Calculated properties

PBEsol gives ScVIr6 [P4/mmm] a cell volume per atom of 14.2 Å^3/atom.

HSE06 gives AlAg$_{2}$Ti$_{3}$ [No. 123] a cell volume per atom of 16.6 Å^3/atom.

r2SCAN gives ZnTa$_{2}$ [No. 69] ([010] axis strained uniaxially by -1%) a cell volume per atom of 16.8 Å^3/atom.

PET-OMat-S (machine-learned potential) gives MgAuP [P63/mmc] (at 8 GPa) a cell volume per atom of 17.0 Å^3/atom.

PBEsol gives Al$_{3}$In$_{2}$N$_{3}$P$_{2}$ [No. 160] ([0001] axis strained uniaxially by +1.5%) a cell volume per atom of 15.9 Å^3/atom.

HSE06 predicts that Zn$_{2}$BeMgO$_{4}$ [No. 121] has a cell volume per atom of 10.4 Å^3/atom.

MACE-MPA-0 (machine-learned potential) predicts that FeRh [No. 141] has a cell volume per atom of 13.3 Å^3/atom. Experiment gives FeRh (Pm-3m) a volume of 13.41 Å³/atom (diffraction).

PBEsol predicts that NbIrSi [P-62m] has a cell volume per atom of 14.7 Å^3/atom. As measured, NbIrSi (Pnma) has a volume of 14.76 Å³/atom (diffraction).

PET-OMat-S (machine-learned potential) predicts that Co$_{2}$FeNb$_{3}$Ti$_{6}$ [No. 65] has a cell volume per atom of 15.4 Å^3/atom.

rev-vdW-DF2 gives CoFePI [No. 25] a cell volume per atom of 18.5 Å^3/atom.

r²SCAN+D3(BJ) predicts that C12H12Cl4AuN2 [P-1] (at 2 GPa) has a cell volume per atom of 10.6 Å^3/atom.

PET-OMAD-S (machine-learned potential) gives In$_{4}$AgTa$_{5}$ [No. 123] a cell volume per atom of 18.4 Å^3/atom.

PBEsol predicts that GaRhSc [No. 62] has a cell volume per atom of 16.6 Å^3/atom.

MACE-MPA-0+D3(BJ) (machine-learned potential) gives HgBrI [No. 36] (P = 4 GPa) a cell volume per atom of 28.6 Å^3/atom.

PBEsol gives AuAgTa$_{16}$ [No. 12] a cell volume per atom of 17.6 Å^3/atom.

TM gives Rh$_{3}$V [No. 221] (+0.8% isotropic strain within the (111) plane) a cell volume per atom of 13.6 Å^3/atom. In the lab, unstrained Rh3V (Pm-3m) shows a volume of 13.66 Å³/atom (diffraction).

PET-MAD-S 1.6 (machine-learned potential) gives Y2AsSb [P63/mmc] a cell volume per atom of 27.6 Å^3/atom.

PBEsol gives Si$_{2}$GeC$_{3}$ [No. 8] a cell volume per atom of 10.9 Å^3/atom.

PET-OMat-S (machine-learned potential) predicts that FeV$_{5}$ [No. 65] has a cell volume per atom of 12.8 Å^3/atom.

HISS predicts that CoVGe$_{2}$ [No. 129] (-1% isotropic strain within the (001) plane) has a cell volume per atom of 13.0 Å^3/atom.

r2SCAN gives ordered In$_{0.5}$Al$_{0.5}$Se [No. 166] a cell volume per atom of 23.6 Å^3/atom.

PBEsol predicts that Fe$_{17}$Lu$_{2}$ [No. 166] has a cell volume per atom of 12.2 Å^3/atom.

PBEsol predicts that GaNiTa [No. 63] (-1% isotropic strain within the (010) plane) has a cell volume per atom of 13.9 Å^3/atom.

EAM (force field) predicts that Pd$_{2}$CoFe [No. 47] has a cell volume per atom of 13.2 Å^3/atom.

PBEsol gives Hf3ZrO2 [C2/m] a cell volume per atom of 15.1 Å^3/atom.

PBEsol gives Al$_{4}$AgCoRu$_{3}$ [No. 42] a cell volume per atom of 13.6 Å^3/atom.

r²SCAN+rVV10 gives ordered Hf$_{0.5}$Ti$_{0.5}$Ag$_{5}$ [No. 139] a cell volume per atom of 17.2 Å^3/atom.

HSE06 gives LuBaP$_{2}$O$_{8}$ [No. 164] (-2% isotropic strain within the (0001) plane) a cell volume per atom of 15.5 Å^3/atom.

SG4 predicts that AlZn$_{4}$Ca$_{2}$Si$_{3}$ [No. 21] has a cell volume per atom of 17.7 Å^3/atom.

r2SCAN gives NiCo$_{2}$TiSi$_{5}$ [No. 156] a cell volume per atom of 13.2 Å^3/atom.

PET-OMat-S (machine-learned potential) gives PtAs [No. 194] a cell volume per atom of 18.3 Å^3/atom.

r²SCAN+SOC predicts that Zr3Ir2RhGa3 [P-62m] has a cell volume per atom of 17.1 Å^3/atom.